Q: What does HSE06 give for InVSe2 (space group P-6m2) (+0.75% shear strain between [0001] and [1-100])?
A: The DOS within ~0.2 eV of EF is 0.392 states/eV per atom, the mean Fermi speed is 4.613 10⁵ m/s, the E_strained − E_unstrained is 0.055 meV per atom and the shear stress τ is 0.109 GPa.

Task: estimate the CHGNet 0.3.0 (machine-learned potential) result for Sc2GaN3 (space group P-3m1) (-0.5% biaxial strain in the (0001) plane).
Answer: atomic volume 10.9 Å³/atom

Task: estimate the GGA-PBEsol result for emplectite CuBiS₂ (uniaxially strained by -1.6% along [001]).
Answer: atomic volume 21.1 Å³/atom
Experiment gives unstrained CuBiS2 (Pnma) a volume of 21.81 Å³/atom (diffraction).

Task: estimate the r²SCAN+D4 result for Al2 Ca2 O5 (space group Ima2, #46).
Answer: min. optical phonon freq. at Γ (imag. as negative) 163.7 1/cm, one-third of the trace of the high-frequency dielectric tensor 3.211 and long-wavelength refractive index n∞ averaged over polarisation directions 1.792